Calculated properties

formula; symmetry; case; theory; remark; result; lab value
Ni7Zr; P-6m2; -; MACE-MPA-0 (machine-learned potential); -; "second-order elastic constant C44 55.40 GPa; Poisson's ratio (Voigt–Reuss–Hill average) 0.351; isotropic aggregate VP 5.460 km/s; polycrystalline shear wave velocity 2.618 km/s; Debye characteristic temperature from elastic data 382.1 K"; -
Cd2Zn4SeTe5; P3m1; -; Stillinger-Weber (force field); -; "second-order elastic constant C44 20.43 GPa; Poisson's ratio (Voigt–Reuss–Hill average) 0.315; isotropic aggregate VP 3.737 km/s; polycrystalline shear wave velocity 1.941 km/s; Debye characteristic temperature from elastic data 210.3 K"; -
Na2LiAg3C6; R32; -; PET-OMat-S+D3(BJ) (machine-learned potential); -; "second-order elastic constant C44 1.56 GPa; Poisson's ratio (Voigt–Reuss–Hill average) 0.305"; -
Zn2Au4MnTi; P4/mmm; -; PET-OMat-S (machine-learned potential); -; "second-order elastic constant C44 52.41 GPa; Poisson's ratio (Voigt–Reuss–Hill average) 0.423; isotropic aggregate VP 3.332 km/s; polycrystalline shear wave velocity 1.217 km/s; Debye characteristic temperature from elastic data 161.8 K"; -
Pb4CdS4Se; R3m; -; PET-OMAD-S (machine-learned potential); -; "second-order elastic constant C44 33.56 GPa; Poisson's ratio (Voigt–Reuss–Hill average) 0.328; isotropic aggregate VP 3.333 km/s; polycrystalline shear wave velocity 1.688 km/s; Debye characteristic temperature from elastic data 192.8 K"; -
InZrNbC; P-3m1; -; SevenNet-l3i5 (machine-learned potential); -; "second-order elastic constant C44 50.06 GPa; Poisson's ratio (Voigt–Reuss–Hill average) 0.309; isotropic aggregate VP 5.129 km/s; polycrystalline shear wave velocity 2.695 km/s; Debye characteristic temperature from elastic data 346.3 K"; -
Ni2MnNb; I4/mmm; -; MACE-MPA-0 (machine-learned potential); -; "second-order elastic constant C44 109.5 GPa; Poisson's ratio (Voigt–Reuss–Hill average) 0.301; isotropic aggregate VP 5.446 km/s; polycrystalline shear wave velocity 2.907 km/s; Debye characteristic temperature from elastic data 411.9 K"; -
LaMg4Ge3; P4/mmm; -; hybrid DFT (HSE06); -; "second-order elastic constant C44 30.18 GPa; Poisson's ratio (Voigt–Reuss–Hill average) 0.245; isotropic aggregate VP 5.043 km/s; polycrystalline shear wave velocity 2.930 km/s; Debye characteristic temperature from elastic data 345.4 K"; -
L12 Pb3U; -; -; hybrid DFT (HSE06); "not the ground state; doubtful: the cell isn't fully relaxed"; "second-order elastic constant C44 20.46 GPa; largest local spin magnetic moment μ_spin 2.839 μB; Poisson's ratio (Voigt–Reuss–Hill average) 0.370"; ordered moment 1.7 μB (for U, roughly)
NiNbO3; R-3c; -; PET-OMat-S (machine-learned potential); -; "second-order elastic constant C44 109.5 GPa; Poisson's ratio (Voigt–Reuss–Hill average) 0.335; isotropic aggregate VP 7.010 km/s; polycrystalline shear wave velocity 3.494 km/s; Debye characteristic temperature from elastic data 516.6 K"; -
IrLi2KH6; P-3m1; -; SevenNet-0 (machine-learned potential); -; "second-order elastic constant C44 2.62 GPa; Poisson's ratio (Voigt–Reuss–Hill average) 0.308"; -
Al3WTi2Sc2; I-4m2; -; PET-OMat-S (machine-learned potential); -; "second-order elastic constant C44 74.65 GPa; Poisson's ratio (Voigt–Reuss–Hill average) 0.322; isotropic aggregate VP 5.535 km/s; polycrystalline shear wave velocity 2.838 km/s; Debye characteristic temperature from elastic data 364.2 K"; -
VCuLiF6; P312; -; CHGNet 0.3.0 (machine-learned potential); -; "second-order elastic constant C44 31.45 GPa; Poisson's ratio (Voigt–Reuss–Hill average) 0.382; isotropic aggregate VP 5.080 km/s; polycrystalline shear wave velocity 2.222 km/s; Debye characteristic temperature from elastic data 335.3 K"; -
RuTi2; P-3m1; -; MACE-MPA-0 (machine-learned potential); -; "second-order elastic constant C44 81.61 GPa; Poisson's ratio (Voigt–Reuss–Hill average) 0.353; isotropic aggregate VP 5.862 km/s; polycrystalline shear wave velocity 2.796 km/s; Debye characteristic temperature from elastic data 378.9 K"; -
Pd5Zn; P4/mmm; -; PET-OMAD-S (machine-learned potential); -; "second-order elastic constant C44 81.76 GPa; Poisson's ratio (Voigt–Reuss–Hill average) 0.374; isotropic aggregate VP 4.638 km/s; polycrystalline shear wave velocity 2.079 km/s; Debye characteristic temperature from elastic data 287.9 K"; -
ordered In0.5Al0.5As0.5Sb0.5; P4/mmm; -; PET-MAD-S 1.6 (machine-learned potential); -; "second-order elastic constant C44 15.54 GPa; Poisson's ratio (Voigt–Reuss–Hill average) 0.309; isotropic aggregate VP 4.063 km/s; polycrystalline shear wave velocity 2.137 km/s; Debye characteristic temperature from elastic data 248.7 K"; -
Ta5Ti2; R-3m; -; EAM (force field); -; "second-order elastic constant C44 49.24 GPa; Poisson's ratio (Voigt–Reuss–Hill average) 0.336; isotropic aggregate VP 4.202 km/s; polycrystalline shear wave velocity 2.088 km/s; Debye characteristic temperature from elastic data 266.7 K"; -
InAuPdZr; F-43m; -; optB88-vdW; -; "second-order elastic constant C44 61.37 GPa; Poisson's ratio (Voigt–Reuss–Hill average) 0.396"; -
Cd3Ag3Mg2; P-6m2; -; PET-OMAD-S (machine-learned potential); -; "second-order elastic constant C44 38.35 GPa; Poisson's ratio (Voigt–Reuss–Hill average) 0.290; isotropic aggregate VP 3.877 km/s; polycrystalline shear wave velocity 2.107 km/s; Debye characteristic temperature from elastic data 265.3 K"; -
MgSn3S4; R-3m; on the lattice of MgPb3S4; DFT (r2SCAN); -; "second-order elastic constant C44 31.03 GPa; Poisson's ratio (Voigt–Reuss–Hill average) 0.284; isotropic aggregate VP 4.367 km/s; polycrystalline shear wave velocity 2.399 km/s; Debye characteristic temperature from elastic data 274.7 K"; -
MgSbSe3; R-3; -; SevenNet-0+D3(BJ) (machine-learned potential); -; "second-order elastic constant C44 7.68 GPa; Poisson's ratio (Voigt–Reuss–Hill average) 0.328"; -
Ti3TaCu3; R3m; -; SevenNet-0 (machine-learned potential); -; "second-order elastic constant C44 22.99 GPa; Poisson's ratio (Voigt–Reuss–Hill average) 0.450; isotropic aggregate VP 4.219 km/s; polycrystalline shear wave velocity 1.270 km/s; Debye characteristic temperature from elastic data 173.0 K"; -
Fe7Ni2; P-3m1; -; PET-OMat-S (machine-learned potential); -; "second-order elastic constant C44 56.50 GPa; Poisson's ratio (Voigt–Reuss–Hill average) 0.319; isotropic aggregate VP 5.491 km/s; polycrystalline shear wave velocity 2.830 km/s; Debye characteristic temperature from elastic data 417.8 K"; -
MoMnP2; P63/mmc; -; PET-OMat-S (machine-learned potential); -; "second-order elastic constant C44 170.5 GPa; Poisson's ratio (Voigt–Reuss–Hill average) 0.235; isotropic aggregate VP 6.908 km/s; polycrystalline shear wave velocity 4.066 km/s; Debye characteristic temperature from elastic data 562.8 K"; -